DFT results

[DFT (PBEsol)] monoclinic Cu5Ge (C2/m), -1.2% (100) biaxial strain: mean atomic volume = 11.9 A^3/atom
[CHGNet 0.3.0 (machine-learned potential)] chalcopyrite CdGeP2 (I-42d): mean atomic volume = 23.3 A^3/atom; vs experiment: volume 22.15 Å³/atom (diffraction)
[r2SCAN+rVV10] trigonal PtHf4Se6Te4 (P3m1): mean atomic volume = 26.8 A^3/atom
[DFT (PBEsol)] tetragonal ordered Sc0.5Ga0.25Al0.25N (I-4), +1.5% strain applied along the [110] axis: mean atomic volume = 12.5 A^3/atom
[r2SCAN meta-GGA] cubic YB6 (yttrium hexaboride) (Pm-3m), +2% (110) biaxial strain: mean atomic volume = 10.0 A^3/atom
[DFT-LDA] BaPt3Cu2 (P6/mmm), +2.4% uniaxial strain along [0001]: mean atomic volume = 17.3 A^3/atom
[r2SCAN+D3(BJ)] monoclinic C8H6S2 (P21/c): mean atomic volume = 11.4 A^3/atom; vs experiment: volume 11.00 Å³/atom (100 K, diffraction)
[r2SCAN+D3(BJ)] C16H8O3 (P212121): mean atomic volume = 9.9 A^3/atom
[MACE-MPA-0 (machine-learned potential)] tetragonal Ga2CuMn (P4/mmm): mean atomic volume = 13.7 A^3/atom
[PET-OMat-S (machine-learned potential)] tetragonal MgGeSi2N4 (I-4): mean atomic volume = 11.7 A^3/atom
[r2SCAN meta-GGA] Ni8As2P (C2/m): mean atomic volume = 11.4 A^3/atom
[r2SCAN meta-GGA] ScPt2Ga (Cmcm): mean atomic volume = 16.6 A^3/atom
[r2SCAN meta-GGA] TlCdSbBr6 (P312): mean atomic volume = 36.0 A^3/atom
[r2SCAN meta-GGA] Co4N (Pm-3m), +0.75% biaxial strain in the (001) plane: mean atomic volume = 10.3 A^3/atom
[PET-OMat-S (machine-learned potential)] rhombohedral Rh3Ni3Ti2 (R-3m): mean atomic volume = 13.1 A^3/atom
[optPBE-vdW] monoclinic C22F14 (tetradecafluoropentacene) (C2/m), 2 GPa: mean atomic volume = 11.3 A^3/atom; vs experiment: C22F14 (C2/m) at ambient pressure: volume 12.50 Å³/atom (diffraction)